Calculated properties

formula; space group; system; method; mean atomic volume [A^3/atom]; lab value
PbLaO₂Cl; I4mm; -; SevenNet-l3i5 (machine-learned potential); 22.4; -
AlSr₂O₃H; I4mm; -; r²SCAN; 12.9; -
Al₃BSb₂As₂; Amm2; -; r²SCAN; 23.5; -
Zn₃Se₂Te; P3m1; -; GGA-PBEsol; 24.2; -
GaSi2Ge; R3m; -; PET-OMat-S (machine-learned potential); 18.7; -
Mg-Zr-Al compound Mg₂Zr₂Al; I4/mmm; -; MACE-MPA-0 (machine-learned potential); 20.9; -
ordered Zn₀.₅Cd₀.₅SnPAs; C2; under uniaxial strain of +3% in the [001] direction; HSE; 25.7; -
In2AlGaP3As; Cm; -0.5% biaxial strain in the (010) plane; r²SCAN; 23.4; -
double perovskite YBa₂SbO₆; -; -; HSE; 14.9; -
ordered Sn₀.₉Si₀.₁; I4̄; -; GAM; 36.7; -
Hf2PtPd; Amm2; -; vdW-DF2; 20.1; -
Sc-Ni-Pd compound Sc₂NiPd; P4/mmm; -; rMS-RPBEl; 17.1; -
La₂OCl; R3̄m; -; GGA-PBEsol; 20.0; -
YScIn₂N₄ (yttrium scandium indium nitride); Cmmm; -; HSE; 12.7; -
ordered In₀.₅Al₀.₅P₀.₂₅Sb₀.₇₅; P3m1; -; BLYP; 32.9; -
CsSrCO3F; P-6m2; +0.75% biaxial strain in the (11-20) plane; r²SCAN; 17.8; -
3R-MoS₂; R3m; under uniaxial strain of -1.5% in the [112̄0] direction; BEEF-vdW; 19.3; unstrained MoS2 (R3m): volume 17.61 Å³/atom (diffraction)
Ta-W compound TaW₃; Immm; (001) in-plane biaxial strain of -1%; GGA-PBEsol; 15.9; -
Sc3GaO; Pm-3m; -; LDA; 15.4; -
Rb2NaP; P63/mmc; -; r²SCAN; 33.9; -
Ca₅AsP₇; Cm; -; GGA-PBEsol; 22.1; -
SnGe4Pb7; P3m1; -; PET-OMat-S (machine-learned potential); 29.1; -
anticotunnite Li₂S; -; (100) in-plane biaxial strain of -1.5%; r²SCAN; 14.0; unstrained Li2S (Fm-3m): volume 15.62 Å³/atom (diffraction)
Ru5Al; P-6m2; -; GGA-PBEsol; 13.4; -
Zr-Nb-Al compound ZrNbAl₄; F4̄3m; (001) in-plane biaxial strain of +0.5%; PET-OMat-S (machine-learned potential); 17.0; -
AgPS; Pnma; at 1.5 GPa; LDA; 19.2; -
ordered CuNiAs₀.₅P₀.₅; P4mm; -; GGA-PBEsol; 12.4; -
Rb₂Ag₂ThO₄ (rubidium silver thorium oxide); C2/m; -; r2SCAN+D3(BJ); 19.2; -
W-Mo-Ru compound WMo₂Ru₅; Fmm2; -; PET-OMAD-S (machine-learned potential); 14.1; -
chalcopyrite MgGeAs₂; -; P = 2 GPa; rev-vdW-DF2; 24.9; -
ordered HgSe₀.₅Te₀.₅; P3m1; -; PET-MAD-S 1.6 (machine-learned potential); 32.6; -
TiSb₂Rh₉; P3̄m1; -; GGA-PBEsol; 14.5; -